Simulation summary

Calculations on orthorhombic Y$_3$GaS$_6$ (space group Cmc2$_1$, orthorhombic) with r2SCAN+rVV10 yield a formation energy of -2.0 eV per atom.

Calculations on orthorhombic KSrPO$_4$ (space group Pnma, orthorhombic) with hybrid DFT (HSE06) yield a calculated least direct gap of 7.23 eV.

With r2SCAN+rVV10, we obtain for RbNb6Se8 (space group P-3) a net magnetic moment of 0.0 μB per atom.

With Eliashberg theory (on r2SCAN's linear response, with PBEsol's spin-orbit correction), we obtain for orthorhombic YOsSi (space group Pnma, orthorhombic) a Sommerfeld coefficient γ in r2SCAN, with any correction for spin-orbit coupling of 12.71 mJ/(mol K²), a superconducting temperature by anisotropic Eliashberg theory in r2SCAN, with any correction for spin-orbit coupling of 6.7 K, an electron-phonon coupling λ of 0.78, a superconducting temperature by isotropic Eliashberg theory of 6.2 K, a spread of the superconducting gap over the Fermi surface in r2SCAN, with any correction for spin-orbit coupling of 13 % and a London penetration depth without defects in r2SCAN, with any correction for spin-orbit coupling of 99 nm.

With DFT (r2SCAN), we obtain for LiPdAl2 (space group Fm-3m) a shear modulus of 63 GPa and a Young's modulus of 160 GPa.

Calculations on the (01-15) facet of rhombohedral HfZrTaW$_3$ (space group R3m, rhombohedral) with DFT (r2SCAN) yield a surface energy of 2.9 J/m².

Calculations on CuGaSeS (space group I212121) with hybrid DFT (HSE06) yield a lattice thermal conductivity in its best direction at 300 K by the Boltzmann equation in HSE06 of 6.81 W/(m K).

Calculations on triclinic SiAsSe (space group P-1, triclinic) with Boltzmann equation in r2SCAN+rVV10 yield a share of the lattice thermal conductivity that is tunnelling between modes at 300 K by the Boltzmann equation in r2SCAN of 1.01 %, a ratio of the best direction's lattice thermal conductivity to the worst's at 300 K by the Boltzmann equation in r2SCAN of 12.63, a lattice thermal conductivity in its worst direction at 300 K by the Boltzmann equation in r2SCAN of 1.05 W/(m K), a mean width of the phonons, as a share of their frequency, at 300 K by the Boltzmann equation in r2SCAN of 1.05 % and a mean lattice thermal conductivity in r2SCAN with dispersion forces at 300 K of 6.48 W/(m K).

Calculations on orthorhombic PbAl$_2$O$_4$ (space group Ama2, orthorhombic) with hybrid DFT (HSE06) yield a net magnetic moment of 0.0 μB per atom.

With DFT (r2SCAN), we obtain for rhombohedral Mn$_3$PdS$_6$ (space group R-3, rhombohedral) a largest atomic moment of 3.56 μB, a magnetisation of 0.00 T, a size of the spin polarisation at Fermi level of 0.00 % and a lead of parallel spins over the best other order of -5 meV per magnetic atom.

With DFT (r2SCAN), we obtain for the (001) facet of tetragonal V$_2$B (space group I4/m, tetragonal) a work function of 5.3 eV.

With DFT (r2SCAN), we obtain for the (105) facet of tetragonal SrNi$_2$Sb$_2$ (space group I4/mmm, tetragonal) (no spin) a work function of 3.4 eV.

Calculations on VO2(M1) (space group P21/c) with r2SCAN+U yield a volume of 10 Å³ per atom. Measurements on it find a volume of 9.84 Å³/atom (diffraction).

With Boltzmann equation in PBEsol, we obtain for tetragonal Al$_4$SnSb$_2$Te (space group I-42m, tetragonal) (temperature: 300) a mean lattice thermal conductivity at 300 K by the Boltzmann equation in PBEsol of 19.84 W/(m K), a lattice thermal conductivity in its worst direction at 300 K by the Boltzmann equation in PBEsol of 18.26 W/(m K), a ratio of the best direction's lattice thermal conductivity to the worst's at 300 K by the Boltzmann equation in PBEsol of 1.13, a mean width of the phonons, as a share of their frequency, at 300 K by the Boltzmann equation in PBEsol of 0.65 % and a share of the lattice thermal conductivity that is tunnelling between modes at 300 K by the Boltzmann equation in PBEsol of 0.80 %.

With DFT (r2SCAN), we obtain for orthorhombic BaZn (space group Pnma, orthorhombic) a spread of the superconducting gap over the Fermi surface in r2SCAN of 55 %, a coherence length without defects in r2SCAN of 113 nm, a London penetration depth without defects in r2SCAN of 101 nm, a product of λ and the phonons' mean square energy in r2SCAN of 50 meV² and a logarithmic mean energy of the phonons that couple in r2SCAN of 6.4 meV.

With r2SCAN, static, by perturbation theory, we obtain for monoclinic Ca$_4$SmO(BO$_3$)$_3$ (space group Cm, monoclinic) a largest static d for like polarisations of 2.28 pm/V and a powder-averaged static d of 1.54 pm/V.

With Boltzmann equation in r2SCAN+rVV10, we obtain for monoclinic In$_3$AsSe$_3$ (space group Cm, monoclinic) a share of the lattice thermal conductivity that is tunnelling between modes at 300 K by the Boltzmann equation in r2SCAN of 2.99 %, a ratio of the best direction's lattice thermal conductivity to the worst's at 300 K by the Boltzmann equation in r2SCAN of 2.35, a lattice thermal conductivity in its worst direction at 300 K by the Boltzmann equation in r2SCAN of 1.47 W/(m K), a mean width of the phonons, as a share of their frequency, at 300 K by the Boltzmann equation in r2SCAN of 1.90 % and a mean lattice thermal conductivity at 300 K by the Boltzmann equation in r2SCAN of 2.32 W/(m K).

With r2SCAN+rVV10, we obtain for cubic SnSb$_3$ (space group Im-3m, cubic) a net magnetic moment of 0.0 μB per atom.

Calculations on monoclinic Pb$_2$TiO(AsO$_4$)$_2$ (space group C2/c, monoclinic) with hybrid DFT (HSE06) yield a volume of 13 Å³ per atom.

With hybrid DFT (HSE06), we obtain for BaGa2GeS6 (space group P1) a net magnetic moment of 0.0 μB per atom.

Calculations on layered monoclinic GeSe$_2$ with r2SCAN+D4 yield a calculated band gap of 1.9 eV. In the lab, it shows a band gap of 2.5 eV (crystalline).

With DFT (r2SCAN), we obtain for tetragonal Fe$_5$GaGe$_2$ (space group I4/mmm, tetragonal) a density of 7.98 g/cm³, an energy above competing phases of 104 meV/atom, a cohesive energy of 4.23 eV/atom and a states at Fermi level of 0.54 per eV per atom.

With r2SCANh, we obtain for monoclinic Sr$_7$W$_4$O$_{19}$ (space group C2/m, monoclinic) a calculated band gap of 4.1 eV.

With DFT (r2SCAN), we obtain for Pd7Tl (space group Fm-3m) a shear modulus of 39 GPa and a Young's modulus of 108 GPa.

With Boltzmann equation in r2SCAN, we obtain for rhombohedral Sc$_6$MoO$_{12}$ (space group R-3, rhombohedral) a share of the lattice thermal conductivity that is tunnelling between modes at 300 K by the Boltzmann equation in r2SCAN of 18.56 %, a ratio of the best direction's lattice thermal conductivity to the worst's at 300 K by the Boltzmann equation in r2SCAN of 1.37, a lattice thermal conductivity in r2SCAN at 300 K in the worst direction of 4.40 W/(m K), a mean width of the phonons, as a share of their frequency, at 300 K by the Boltzmann equation in r2SCAN of 3.36 % and a mean lattice thermal conductivity at 300 K by the Boltzmann equation in r2SCAN of 4.95 W/(m K).

Calculations on rhombohedral Li$_3$Cu$_3$Ga$_2$ (space group R3m, rhombohedral) with phonons alone in r2SCAN, at 300 K yield a mean free path of electrons at 300 K in r2SCAN of 11.5 nm.

Calculations on tetragonal Cd$_4$BeTe$_5$ (space group I-4, tetragonal) (temperature: 900, bands: hse06, doping: 19) with Boltzmann transport with scattering in proportion to the density of states (r2SCAN's bands fitted to HSE06's, with spin-orbit coupling) yield a Seebeck coefficient with 10¹⁹ electrons per cm³ at 900 K, with scattering in proportion to the density of states of -129 μV/K and a Seebeck coefficient with 10¹⁹ holes per cm³ at 900 K, with scattering in proportion to the density of states of 356 μV/K.

With DFT (r2SCAN), we obtain for Bi2PdO4 (space group P4/ncc) a formation energy of -1.1 eV per atom.

With DFT (r2SCAN), we obtain for tetragonal Ba$_2$Mg (space group I4/mmm, tetragonal) a product of λ and the phonons' mean square energy of 43 meV² and a logarithmic mean energy of the phonons that couple in r2SCAN, with any correction for spin-orbit coupling of 8.2 meV.

With TASK, we obtain for rhombohedral NaYS$_2$ (space group R-3m, rhombohedral) a calculated excess of the least direct gap over the band gap in TASK of 0.84 eV.

With phonons at Γ and the response to a field (r2SCAN), we obtain for SnHgLi₂Te₄ (space group I-42m) a static permittivity, as AMSET was given it of 12.7 and a polar phonon's effective energy of 12 meV.

Calculations on tetragonal Mn$_7$GaN$_2$ (space group P4/mmm, tetragonal) with DFT (r2SCAN) yield a formation energy of -0.4 eV per atom.